| Crystal | Symmetry | Functional | Formation energy from the elements [eV per atom] | expt. |
|---|---|---|---|---|
| tetragonal LaAu8Ga4 | I4/mmm | DFT (r2SCAN) | -0.33 | - |
| rhombohedral Ag3AuSe2 | R32 | DFT (r2SCAN) | -0.11 | Ag3AuSe2 (I4132): formation enthalpy = -77 kJ/mol (at 298 K, by galvanic cell measurements) |
| tetragonal SrNiRhSb2 | P4/nmm | DFT (r2SCAN) | -0.67 | - |
| orthorhombic Fe2PtCu | Pmmn | DFT (r2SCAN) | -0.12 | - |
| tetragonal Cs2KF4 | I4/mmm | DFT (r2SCAN) | -2.42 | - |
| monoclinic Zr2Ti3Ge4 | P21/c | DFT (r2SCAN) | -0.89 | - |
| monoclinic MgIr | C2/m | DFT (r2SCAN) | -0.39 | - |
| tetragonal NaLi2HfF8 | I-4 | DFT (r2SCAN) | -3.24 | - |
| rhombohedral FeGaV3Se8 | R3m | DFT (r2SCAN) | -0.81 | - |
| tetragonal Ba7AuSb2O2 | I4/mmm | r2SCAN+rVV10 | -1.61 | - |
| tetragonal La2Bi2OS4F | P-4m2 | DFT (r2SCAN) | -2.03 | - |
| monoclinic Na2Ca2OsO6 | C2/m | DFT (r2SCAN) | -2.11 | - |
| C19H15N3OS | P21 | r2SCAN+rVV10 | 0.00 | - |
| cubic La4CoAl | F-43m | DFT (r2SCAN) | -0.16 | - |
| tetragonal Mg2Ag2Zn5Al | P4/mbm | DFT (r2SCAN) | -0.01 | - |
| rhombohedral Cs2TlScBr6 | R-3 | r2SCAN+rVV10 | -1.83 | - |